Computed values

- MoNb3 (No. 225): r2SCAN volume 17.3 Å³/atom
- Fe3CoY3O10 (No. 12): r2SCAN volume 12.4 Å³/atom
- TiFe2O5 (No. 9): r2SCAN+U volume 10.4 Å³/atom [observed: TiFe2O5 (C2/c): volume = 10.43 Å³/atom (diffraction)]
- MoSnBaO6 (No. 7): r2SCAN volume 15.6 Å³/atom